1. Cd6S5Se (space group P1), tellurium substituting for sulfur (site 5 of 5), 1 of 10 replaced: r²SCAN lattice parameter a 4.233 Å, b lattice parameter 6.891 Å, cell length c 11.21 Å, average nearest-neighbor distance at the 4-coordinate dopant site 2.778 Å, volumetric strain based on volume per atom 2.793 %
2. Nb2Sn3S7Se3 (space group Cm): r2SCAN+D3(BJ) lattice parameter a 13.54 Å, b lattice parameter 3.608 Å, cell length c 14.51 Å, theoretical density 4.710 g/cc, average nearest-neighbor distance 2.518 Å, β (conventional cell) 93.57 degrees
3. Ta4W5 (space group I4/mmm): r²SCAN lattice parameter a 9.673 Å, cell length c 3.212 Å
4. CaNi4Si2 (space group P42/mnm): r²SCAN lattice parameter a 7.166 Å, cell length c 3.604 Å, theoretical density 5.940 g/cc, average nearest-neighbor distance 2.379 Å, shortest nearest-neighbor distance 2.313 Å
5. FeCo2NiSe6 (space group R3), manganese substituting for cobalt (site 2 of 2), 1 of 6 replaced: r²SCAN lattice parameter a 6.167 Å, cell length c 15.87 Å, average nearest-neighbor distance at the 6-coordinate dopant site 2.535 Å, volumetric strain based on volume per atom 4.571 %
6. Si (space group C2/m): HSE lattice parameter a 10.70 Å, b lattice parameter 3.837 Å, cell length c 6.547 Å, theoretical density 2.167 g/cc, average nearest-neighbor distance 2.337 Å, β (conventional cell) 106.0 degrees [measured: Si (Fd-3m): density = 2.3283 g/cm³ (293 K)]
7. Ba3Au2Zn2P4 (space group P-3m1), silver substituting for zinc, 1 of 8 replaced: r²SCAN lattice parameter a 4.320 Å, cell length c 16.61 Å, average nearest-neighbor distance at the 4-coordinate dopant site 2.648 Å, volumetric strain based on volume per atom 0.240 %
8. α-cristobalite-type BeF2: r²SCAN lattice parameter a 4.691 Å, cell length c 6.345 Å
9. CsClF6 (space group R-3): HSE lattice parameter a 8.027 Å, cell length c 8.056 Å
10. V3Zn2N (space group P4132): r²SCAN lattice parameter a 6.521 Å, theoretical density 7.129 g/cc, average nearest-neighbor distance 2.152 Å, shortest nearest-neighbor distance 2.027 Å
11. ZrMoN2 (space group P-6m2), fluorine substituting for nitrogen (next to 3 Mo and 2 Zr), 1 of 16 replaced: r²SCAN lattice parameter a 3.722 Å, cell length c 4.413 Å, average nearest-neighbor distance at the 5-coordinate dopant site 2.637 Å, volumetric strain based on volume per atom 3.308 %
12. AgIn2SbTe2 (space group Cm): r²SCAN lattice parameter a 7.961 Å, b lattice parameter 13.83 Å, cell length c 7.616 Å
13. CsGeBiBr6 (space group P312): GGA-PBEsol lattice parameter a 7.252 Å, cell length c 8.041 Å
14. VMo2CrN4 (space group P-6m2): r²SCAN lattice parameter a 2.766 Å, cell length c 10.97 Å, theoretical density 8.019 g/cc, average nearest-neighbor distance 2.068 Å, shortest nearest-neighbor distance 2.021 Å
15. AlIn3N3As (space group Pm): r2SCAN+rVV10 lattice parameter a 5.844 Å, b lattice parameter 3.511 Å, cell length c 6.461 Å, theoretical density 6.129 g/cc, average nearest-neighbor distance 2.106 Å, average bond length from Al to its 3 closest atoms 1.951 Å
16. GaAl3N3P (space group Cm): r²SCAN lattice parameter a 12.17 Å, b lattice parameter 3.308 Å, cell length c 5.737 Å
17. Ti5P3 (space group P63/mcm): r²SCAN lattice parameter a 7.264 Å, cell length c 5.050 Å [measured: a = 7.234, c = 5.09 Å (Mn5Si3 type, P-rich)]
18. Zr4AlC2Sb (space group P-6m2): r²SCAN lattice parameter a 3.376 Å, cell length c 14.33 Å, theoretical density 6.311 g/cc, average nearest-neighbor distance 2.496 Å, shortest nearest-neighbor distance 2.312 Å
19. Sr4O3F2 (space group C2/m): r²SCAN lattice parameter a 12.28 Å, b lattice parameter 3.632 Å, cell length c 9.285 Å, theoretical density 4.233 g/cc, average nearest-neighbor distance 2.487 Å, β (conventional cell) 124.2 degrees
20. AgIn5Te8 (space group P-42m): r²SCAN lattice parameter a 6.286 Å, cell length c 12.76 Å [measured: a = 6.195, c = 12.419 Å (powder X-ray diffraction)]
21. Sr3InCrO6 (space group R-3c), silicon substituting for indium, 1 of 4 replaced: r²SCAN (remark: not the ground state) lattice parameter a 9.709 Å, cell length c 11.06 Å, average nearest-neighbor distance at the 6-coordinate dopant site 1.867 Å, volumetric strain based on volume per atom -0.522 %
22. W2RuAl5 (space group P4/mmm), mercury substituting for aluminum (next to 8 Al and 4 W), 1 of 20 replaced: r²SCAN lattice parameter a 3.824 Å, cell length c 8.184 Å, average nearest-neighbor distance at the 12-coordinate dopant site 2.851 Å, volumetric strain based on volume per atom 1.192 %
23. K3Ag3Os3I2Cl16 (space group P1), close pair: GGA-PBEsol lattice parameter a 8.656 Å, b lattice parameter 9.872 Å, cell length c 9.873 Å, minimum I–I separation 3.714 Å
24. BaSnS3 (space group Pm-3m): r²SCAN lattice parameter a 5.044 Å, theoretical density 4.558 g/cc, average nearest-neighbor distance 2.731 Å, average bond length from S to its 2 closest atoms 2.522 Å [measured: BaSnS3 (monoclinic): density = 4.14 g/cm³ (experimental)]
25. ordered In0.5Al0.5P0.875As0.125 (space group Pm), germanium substituting for indium (site 3 of 4), 1 of 8 replaced: r²SCAN lattice parameter a 6.997 Å, b lattice parameter 4.016 Å, cell length c 13.36 Å, average nearest-neighbor distance at the 4-coordinate dopant site 2.475 Å, volumetric strain based on volume per atom -0.834 %
26. Rh4NiIn5 (space group P4/mmm): r²SCAN lattice parameter a 3.150 Å, cell length c 16.32 Å
27. Mg2CoBr6 (space group P-31m): r2SCAN+rVV10 lattice parameter a 6.561 Å, cell length c 6.208 Å, theoretical density 4.212 g/cc, average nearest-neighbor distance 2.613 Å, avg. interlayer spacing 6.208 Å
28. TiNbPd2Si2 (space group Pmn21), arsenic substituting for silicon (next to 2 Nb, 4 Pd and 3 Ti), 12.5% As doping: r²SCAN lattice parameter a 3.781 Å, b lattice parameter 6.412 Å, cell length c 7.427 Å, average nearest-neighbor distance at the 9-coordinate dopant site 2.621 Å, volumetric strain based on volume per atom 0.774 %
29. ScAuSnS2Se (space group Cmcm), silver substituting for gold, 1 of 6 replaced: r²SCAN lattice parameter a 3.874 Å, b lattice parameter 14.21 Å, cell length c 10.25 Å, average nearest-neighbor distance at the 2-coordinate dopant site 2.416 Å, volumetric strain based on volume per atom -0.093 %
30. VMo2CrO6 (space group R3), Mn substituting for Cr, 1 in 4: GGA-PBEsol lattice parameter a 4.605 Å, cell length c 15.69 Å, average nearest-neighbor distance at the 6-coordinate dopant site 1.987 Å, volumetric strain based on volume per atom -0.225 %
31. Sr2Au3Ga (space group Pmm2): r²SCAN lattice parameter a 4.040 Å, b lattice parameter 4.638 Å, cell length c 8.073 Å
32. ordered AlAs0.875Sb0.125 (space group Cm), lead substituting for aluminum (site 5 of 8), 1 of 16 replaced: r²SCAN lattice parameter a 13.56 Å, b lattice parameter 4.095 Å, cell length c 14.18 Å, average nearest-neighbor distance at the 4-coordinate dopant site 2.787 Å, volumetric strain based on volume per atom 2.518 %